trigonal Sn$_{3}$S$_{4}$Se$_{2}$ (space group P3m1)
functional: PBE+D3(BJ)
D$_{calc}$: 5.060 g/cm3
average nearest-neighbor distance: 2.619 Å
lattice parameter a: 3.720 Å
unit cell dimension c: 17.58 Å

pyrite-type PtSb2 (space group Pa-3), +3% biaxial strain in the (001) plane
functional: DFT-r2SCAN
D$_{calc}$: 10.12 g/cm3
average nearest-neighbor distance: 2.711 Å
d$_{min}$(Pt–first shell): 2.711 Å
distance from Pt to its farthest first-shell neighbor: 2.759 Å
strain perpendicular to the (001) plane: -1.242 %
lab value: unstrained PtSb2 (Pa-3): density = 10.964 g/cm³ (300 K)

cubic NiSe (nickel selenide) (space group F$\bar{4}$3m)
functional: rev-vdW-DF2
D$_{calc}$: 6.119 g/cm3
average nearest-neighbor distance: 2.298 Å
lattice parameter a: 5.307 Å
smallest separation between any nickel atom and another atom: 2.298 Å
lab value: NiSe (γ, millerite type, R3m): density = 7.114 g/cm³ (powder, X-ray)

tetragonal Hg$_{6}$STe$_{5}$ (space group P$\bar{4}$m2)
functional: DFT-r2SCAN
D$_{calc}$: 7.652 g/cm3
average nearest-neighbor distance: 2.788 Å
lattice parameter a: 4.592 Å
unit cell dimension c: 19.29 Å
⟨d⟩ from the Hg site to its 4 NNs: 2.805 Å

WS2 (space group Fd-3m)
functional: DFT-PBEsol
D$_{calc}$: 8.175 g/cm3
average nearest-neighbor distance: 2.413 Å
lattice parameter a: 9.306 Å
⟨d⟩ from the W site to its 6 NNs: 2.413 Å
lab value: WS2 (tungstenite, hexagonal, P63/mmc): density = 7.5 g/cm³ (283 K)

cubic Rb$_{2}$InCuCl$_{6}$ (space group Fm$\bar{3}$m), (001)-plane biaxial strain: -1.2%
functional: DFT-r2SCAN
D$_{calc}$: 3.652 g/cm3
average nearest-neighbor distance: 2.689 Å
d$_{min}$(Cu–first shell): 2.444 Å
distance from Cu to its farthest first-shell neighbor: 2.598 Å
strain perpendicular to the (001) plane: 1.758 %

monoclinic In$_{3}$Au$_{5}$O$_{4}$ (space group C2/m)
functional: DFT-PBE
D$_{calc}$: 9.621 g/cm3
average nearest-neighbor distance: 2.142 Å
b: 6.380 Å
unit cell dimension c: 6.257 Å
conventional-cell β: 112.9 deg
⟨d⟩ from the Au site to its 2 NNs: 2.052 Å

high-pressure delta-vanadium pentoxide
functional: DFT-r2SCAN
D$_{calc}$: 4.236 g/cm3
average nearest-neighbor distance: 1.701 Å
lattice parameter a: 11.88 Å
b: 4.649 Å
unit cell dimension c: 5.319 Å
conventional-cell β: 103.8 deg
lab value: a = 11.972, b = 4.702, c = 5.325 Å (powder, X-ray diffraction, on the paper's own axes); V2O5 (Pmmn): density = 3.352 g/cm³ (295.75 K, pyknometry)

rhombohedral SrZrO$_{3}$ (strontium zirconate) (space group R3m)
functional: DFT-PBE
D$_{calc}$: 5.193 g/cm3
average nearest-neighbor distance: 2.182 Å
lattice parameter a: 5.882 Å
unit cell dimension c: 7.263 Å
smallest separation between any zirconium atom and another atom: 2.050 Å
lab value: SrZrO3 (Pnma): density = 5.48 g/cm³

orthorhombic ordered PbTe$_{0.75}$S$_{0.25}$ (space group Cmmm)
functional: DFT-PBE
D$_{calc}$: 8.253 g/cm3
average nearest-neighbor distance: 3.129 Å
lattice parameter a: 7.812 Å
b: 11.77 Å
unit cell dimension c: 10.88 Å
Pb-site bond distance averaged over the first neighbor shell: 3.422 Å

trigonal Pb$_{3}$CGe$_{2}$ (space group P3m1)
functional: DFT-PBEsol
D$_{calc}$: 7.925 g/cm3
average nearest-neighbor distance: 2.518 Å
lattice parameter a: 4.213 Å
unit cell dimension c: 10.62 Å
Pb-site bond distance averaged over the first neighbor shell: 2.589 Å

orthorhombic MnHg$_{2}$Pb$_{2}$ (space group Fmmm)
functional: DFT-PBEsol
D$_{calc}$: 11.47 g/cm3
average nearest-neighbor distance: 2.735 Å
lattice parameter a: 6.383 Å
b: 8.876 Å
⟨d⟩ from the Pb site to its 2 NNs: 2.737 Å

rhombohedral VF$_{3}$ (vanadium(III) fluoride) (space group R$\bar{3}$c)
functional: DFT-PBEsol
D$_{calc}$: 3.567 g/cm3
average nearest-neighbor distance: 1.924 Å
lattice parameter a: 5.096 Å
unit cell dimension c: 13.41 Å
⟨d⟩ from the V site to its 6 NNs: 1.924 Å
lab value: density = 3.363 g/cm³ (292 K), a = 5.17, c = 13.4 Å (VF3 type)

ZrTaWC3 (space group No. 164), ordered, space group P-3m1, 0% unlike pairs
functional: DFT-PBEsol
D$_{calc}$: 12.16 g/cm3
average nearest-neighbor distance: 2.221 Å
lattice parameter a: 3.165 Å
unit cell dimension c: 15.49 Å

tetragonal Hf$_{2}$Ge$_{2}$PI (space group P4mm)
functional: DFT-PBE
D$_{calc}$: 8.840 g/cm3
average nearest-neighbor distance: 2.738 Å
lattice parameter a: 3.678 Å
unit cell dimension c: 9.166 Å
⟨d⟩ from the Ge site to its 8 NNs: 2.718 Å

hcp titanium
functional: DFT-PBEsol
D$_{calc}$: 4.753 g/cm3
average nearest-neighbor distance: 2.840 Å
lattice parameter a: 2.902 Å
unit cell dimension c: 4.586 Å
⟨d⟩ from the Ti site to its 12 NNs: 2.871 Å
lab value: density = 4.505 g/cm³ (α, 298 K, X-ray lattice constants), a = 2.95, c = 4.67 Å (hcp)

trigonal HfSiC$_{2}$ (space group P3m1)
functional: DFT-PBEsol
D$_{calc}$: 7.345 g/cm3
average nearest-neighbor distance: 1.971 Å
lattice parameter a: 3.309 Å
unit cell dimension c: 16.50 Å
⟨d⟩ from the Hf site to its 4 NNs: 2.120 Å

rhombohedral TaSi$_{4}$C$_{5}$ (space group R3m)
functional: DFT-PBE
D$_{calc}$: 5.203 g/cm3
average nearest-neighbor distance: 1.922 Å
lattice parameter a: 3.142 Å
unit cell dimension c: 39.56 Å
⟨d⟩ from the Ta site to its 4 NNs: 2.078 Å

rock-salt YSe (space group Fm-3m), -2% biaxial strain in the (001) plane
functional: DFT-PBEsol
D$_{calc}$: 6.296 g/cm3
average nearest-neighbor distance: 2.785 Å
d$_{min}$(Y–first shell): 2.785 Å
distance from Y to its farthest first-shell neighbor: 2.854 Å
strain perpendicular to the (001) plane: 0.412 %

rhombohedral Eu$_{2}$ZnAl$_{3}$ (space group R$\bar{3}$m)
functional: DFT-PBEsol
D$_{calc}$: 6.079 g/cm3
average nearest-neighbor distance: 2.936 Å
lattice parameter a: 5.616 Å
unit cell dimension c: 13.51 Å
⟨d⟩ from the Zn site to its 6 NNs: 2.774 Å

hexagonal RuVCN (space group P6$_{3}$mc)
functional: DFT-r2SCAN
D$_{calc}$: 7.726 g/cm3
average nearest-neighbor distance: 1.993 Å
lattice parameter a: 2.829 Å
unit cell dimension c: 11.04 Å
⟨d⟩ from the V site to its 6 NNs: 2.069 Å

cubic Na$_{2}$TaNbO$_{6}$ (space group Fm$\bar{3}$m), under uniaxial strain of +2% in the [110] direction
functional: DFT-r2SCAN
D$_{calc}$: 5.566 g/cm3
average nearest-neighbor distance: 2.134 Å
d$_{min}$(Nb–first shell): 1.969 Å
distance from Nb to its farthest first-shell neighbor: 1.984 Å
strain averaged over the two transverse directions: -0.580 %

tetragonal HfTiGe$_{2}$O$_{8}$ (space group I$\bar{4}$2m)
functional: DFT-PBEsol
D$_{calc}$: 6.856 g/cm3
average nearest-neighbor distance: 1.872 Å
lattice parameter a: 4.757 Å
unit cell dimension c: 10.70 Å
⟨d⟩ from the Ge site to its 4 NNs: 1.889 Å

Mg14CdSb (space group P-6m2)
functional: DFT-PBE
D$_{calc}$: 2.623 g/cm3
⟨d⟩ from the Cd site to its 12 NNs: 3.174 Å

tetragonal ordered Si$_{0.5}$Ge$_{0.5}$ (space group I$\bar{4}$m2)
functional: DFT-PBEsol
D$_{calc}$: 5.031 g/cm3
average nearest-neighbor distance: 2.559 Å
lattice parameter a: 4.933 Å
unit cell dimension c: 2.732 Å
⟨d⟩ from the Ge site to its 6 NNs: 2.617 Å

hexagonal ordered Mo$_{0.5}$W$_{0.5}$Co$_{3}$ (space group P$\bar{6}$m2)
functional: DFT-PBE
D$_{calc}$: 11.36 g/cm3
average nearest-neighbor distance: 2.502 Å
lattice parameter a: 5.110 Å
unit cell dimension c: 4.094 Å
⟨d⟩ from the Mo site to its 12 NNs: 2.549 Å

spinel MgRh2O4 (space group Fd-3m), -1% uniaxial strain along [001]
functional: DFT-PBEsol
D$_{calc}$: 6.321 g/cm3
average nearest-neighbor distance: 2.014 Å
d$_{min}$(O–first shell): 2.004 Å
distance from O to its farthest first-shell neighbor: 2.043 Å
strain averaged over the two transverse directions: 0.406 %

orthorhombic CaPbTi$_{2}$O$_{6}$ (space group Imm2)
functional: DFT-PBEsol
D$_{calc}$: 6.267 g/cm3
average nearest-neighbor distance: 2.025 Å
lattice parameter a: 5.479 Å
b: 7.704 Å
unit cell dimension c: 5.511 Å
⟨d⟩ from the Pb site to its 12 NNs: 2.752 Å

Ag3Au3Sn2 (space group Pm)
functional: DFT-PBEsol
D$_{calc}$: 13.06 g/cm3
average nearest-neighbor distance: 2.902 Å
lattice parameter a: 5.065 Å
b: 4.811 Å
unit cell dimension c: 6.011 Å
conventional-cell β: 90.26 deg

rhombohedral Ni$_{4}$AgCoSn$_{2}$ (space group R3m)
functional: DFT-PBEsol
D$_{calc}$: 9.886 g/cm3
average nearest-neighbor distance: 2.510 Å
lattice parameter a: 4.223 Å
unit cell dimension c: 20.85 Å
⟨d⟩ from the Co site to its 8 NNs: 2.536 Å

cubic perovskite barium iridate
functional: DFT-r2SCAN
D$_{calc}$: 9.512 g/cm3
average nearest-neighbor distance: 2.187 Å
lattice parameter a: 4.039 Å
⟨d⟩ from the Ir site to its 6 NNs: 2.020 Å
lab value: a = 4.101 Å (diffraction); BaIrO3 (5H, C2/m): density = 9.08 g/cm³ (crystallographic density)

monoclinic Pb$_{3}$SnTi$_{2}$O$_{9}$ (space group Cm)
functional: DFT (LDA)
D$_{calc}$: 8.743 g/cm3
average nearest-neighbor distance: 2.013 Å
lattice parameter a: 9.797 Å
b: 5.554 Å
unit cell dimension c: 6.842 Å
conventional-cell β: 90.99 deg